1. Ra2LaPO6 (space group Fm-3m): optB88-vdW average volume per atom 15 Å³/atom
2. ScKO2 (space group P63/mmc, no. 194), keeping the KLuO2 lattice: HISS+SOC calculated minimum direct energy gap 6.320 eV
3. GaCuNiLa (space group R3m, no. 160), +3% [1-100] uniaxial strain: r²SCAN+rVV10 average volume per atom 19 Å³/atom
4. Cs2GeCl5Br (space group I4mm, no. 107), -0.8% [110] uniaxial strain: PET-OMat-S (machine-learned potential) average volume per atom 34 Å³/atom
5. Y2SiTe (space group I41/amd, no. 141), keeping the Y2SiSe lattice: GGA-PBEsol intrinsic resistivity at 300 K 27 micro-ohm cm
6. NiZnP (space group I4/mmm, no. 139): r²SCAN D(E) averaged from about 0.2 eV below to about 0.2 eV above EF 0.211 states/eV per atom, free-carrier plasma energy averaged over all directions 4.376 eV, intraband plasma frequency ωp (E ∥ ab) 5.039 eV, Drude plasma frequency for light polarized along c 2.583 eV, mean ρ0 × λ over crystal directions 17.70 10⁻¹⁶ Ω m², ρ0λ within the basal plane 13.71 10⁻¹⁶ Ω m²
7. B-Ta2O5 (space group C2/c), -0.5% biaxial strain in the (001) plane: GGA-PBEsol average volume per atom 12 Å³/atom [measured: unstrained Ta2O5 (Pmmm): volume 12.73 Å³/atom (diffraction)]
8. PtV7 (space group Im-3m, no. 229): r²SCAN average volume per atom 13 Å³/atom
9. NaICl2 (space group C2/c, no. 15), (001) in-plane biaxial strain of +2%, no out-of-plane cell relaxation: MS-B86bl calculated band gap 2.1 eV
10. Au3Pd (space group Pmm2, no. 25): LDA+SOC (remark: doubtful) D(E) averaged from about 0.2 eV below to about 0.2 eV above EF 0.408 states/eV per atom, ⟨vF⟩ 7.226 10⁵ m/s
11. Ni2Ti2Si (space group Immm, no. 71): GGA-PBEsol K0 182 GPa
12. GaInPSb (space group P3m1, no. 156), -3% isotropic strain within the (0001) plane: GGA-PBEsol calculated band gap 0.0 eV
13. MoW3N4 (space group P3m1, no. 156): PBEsol+DMFT largest persistent d-electron local moment in the paramagnet 0.117 μ_B, largest instantaneous d-electron local moment 1.749 μ_B, QP mass enhancement 1.030
14. ZrTi2GeO8 (space group I-4): PBEsol0 average volume per atom 10 Å³/atom
15. YRuZnSi2 (space group I-4m2): HSE calculated band gap 0.0 eV
16. Ba2Ag5SbSe5S (space group Cm): r²SCAN+rVV10 E_form -0.8 eV/atom
17. MgAgEu2 (space group Amm2, no. 38): GGA-PBEsol total magnetic moment per atom 3.7 μB/atom
18. SnBiSbTe4 (space group R3m, no. 160): rVV10 average volume per atom 35 Å³/atom
19. KSc2BiO6 (space group R3), at 8 GPa: r²SCAN (remark: without LO-TO splitting) highest optical phonon frequency at Γ 727 cm⁻¹
20. Mo2WTa3 (space group P4/mmm, no. 123): MACE-MPA-0 (machine-learned potential) elastic tensor component C44 56.76 GPa, νH 0.366, speed of sound (longitudinal, polycrystalline) 5.106 km/s, transverse sound velocity vt of the polycrystalline aggregate 2.350 km/s, elastic Debye temperature θD 306.9 K
21. Al3AgNi2 (space group P2/m, no. 10): GGA-PBEsol calculated band gap 0.0 eV
22. Li4BaAs2 (space group R-3m): GGA-PBEsol K0 38 GPa
23. Ni2Cu2Ti (space group I4/mmm, no. 139), keeping the TiCu2Al2 lattice: GGA-PBEsol total magnetic moment per atom 0.3 μB/atom
24. AuSrBaP (space group F-43m, no. 216): GGA-PBEsol minimum optical phonon frequency ω_min at the Γ point (imaginary modes negative) 68.83 cm⁻¹, birefringence (ne − no) 0.000